At the LDA level, GaSbTe3 (#12) (remark: doubtful: it includes the strain energy of another functional's geometry) shows a formation energy of -0.1 eV per atom.

At the PET-OMAD-S (machine-learned potential) level, In3N2As (#119) shows a formation energy of 0.1 eV per atom.

At the GGA-PBEsol level, γ-Mg2SiO4 (+1% strain applied along the [001] axis) shows a volume of 9 Å³ per atom. As measured, unstrained Mg2SiO4 (Fd-3m) has a volume of 9.36 Å³/atom (diffraction).

At the rev-vdW-DF2 level, CrTaTe4 (P-6m2) (remark: doubtful: the cells may be in different spin or electronic states, so their differences needn't come from the stated change) shows a density of 7.851 g/cm³, a mean distance to the nearest neighbour of 2.749 Å, a lattice constant a of 3.667 Å, a lattice constant c of 13.50 Å and a mean distance from the Te site to its 3 nearest neighbours of 2.749 Å.

At the GGA-PBE level, Sn2Si4CGe5 (#156) shows a volume of 22 Å³ per atom.

At the GLLB-SC level, PbZrO2Se (P4/mmm) shows a hole mass (harmonic mean over directions) of 0.194 m_e.

According to PBE+D3, SnSSe (P63mc) (+1.5% biaxial strain in the (0001) plane, other dimensions held) has an energy relative to the unstrained cell of 4.651 meV/atom and a mean in-plane stress, positive in tension of 1.901 GPa.

According to MACE-MPA-0 (machine-learned potential), SnGe2SiO8 (#6) has a lowest optical phonon at the zone centre (negative if imaginary) of 139.5 cm⁻¹.

According to PBE+U, the cesium manganese oxide Cs6Mn2O7 (#14) has a largest spin moment on one atom of 2.900 μB.

At the GGA-PBEsol level, the lithium niobium oxide Li4NbO4 (#87) (-1.5% strain applied along the [100] axis) (remark: doubtful) shows a density of states within about 0.2 eV of the Fermi level of 0.028 states/eV per atom.

At the bond-order (force field) level, zinc-blende GaAs (#216) (-3% strain applied along the [111] axis) (remark: without LO-TO splitting) shows a highest zone-center phonon frequency of 311 cm⁻¹. Experiment gives unstrained GaAs (F-43m) a highest zone-centre phonon of 269.1 cm⁻¹ (polycrystal, 295 K, micro-Raman).

At the r²SCAN level, L10 PtFe shows a density of states within about 0.4 eV of the Fermi level of 0.696 states/eV per atom and a largest spin moment on one atom of 3.252 μB. Experimentally, it has an ordered moment of 2.8 μB (for Fe, by neutron diffraction, on a bulk sample).

According to GGA-PBE, hexagonal GaN (under biaxial strain of +0.75% in the (0001) plane) has a static dielectric constant of 11. In experiments on unstrained GaN (wurtzite, P63mc), the static permittivity is 9.

At the GGA-PBEsol level, the lithium lead oxide Li4PbO4 (#63) shows a calculated smallest direct gap of 1.482 eV.

At the GGA-PBE level, ZrTaMn intermetallic (#74) (under biaxial strain of -2% in the (010) plane) shows a density of states within about 0.2 eV of the Fermi level of 0.796 states/eV per atom, an energy relative to the unstrained cell of 12.54 meV/atom and a mean in-plane stress, positive in tension of -5.713 GPa.

According to GGA-PBEsol, TiTaNbIr9 intermetallic (#99) (remark: doubtful: it includes the strain energy of another functional's geometry) has a formation energy of -0.7 eV per atom.